compound	space group	case	experiment	method	cell volume per atom [Å3/atom]
Ta2W2O11	R-3m	-	-	rVV10	15.9
monoclinic ZnCrO4	P2/c, #13	-	-	DFT-r2SCAN	9.9
trigonal Sn4TiS4Se6	P3m1, #156	at 2 GPa	-	r²SCAN+D3(BJ)	22.9
ZrTi2AgN	P4/mmm	-	-	r²SCAN+D3(BJ)+SOC	15.1
tetragonal ZrAgGa2	P4/mmm, #123	at 1.5 GPa	-	DFT-HSE06	17.4
hexagonal NbSnS2Se2	P-6m2, #187	at 1 GPa	-	HSE06+D3(BJ)	20.2
monoclinic CsAuS3	C2/c, #15	-	-	DFT-r2SCAN	30.1
triclinic RbLi2BiBr3Cl3	P1, #1	(100)-plane biaxial strain: +0.5%	-	DFT (LDA)	29.7
cubic NbVTa2	Fm-3m, #225	-	-	DFT-HSE06	16.8
fluorite-type PtSn2	-	-	volume = 22.25 Å³/atom (diffraction)	DFT-HSE06	22.4
tetragonal ZnTl2Se4	P-42m, #111	-	-	DFT-r2SCAN	28.6
tetragonal CsAgPo	P4/nmm, #129	(001)-plane biaxial strain: +2%	-	PET-MAD-S 1.6 (machine-learned potential)	38.8
trigonal RbScGeCl6	P312, #149	(10-10)-plane biaxial strain: -1.5%	-	GAM	31.5
tetragonal Nb5In	P4/mmm, #123	-	-	DFT-PBEsol	18.1
CdZnSSe	Pmm2	-	-	PET-MAD-S 1.6 (machine-learned potential)	23.9
cubic Mg6Si2N	Fm-3m, #225	-	-	r²SCAN-L	16.5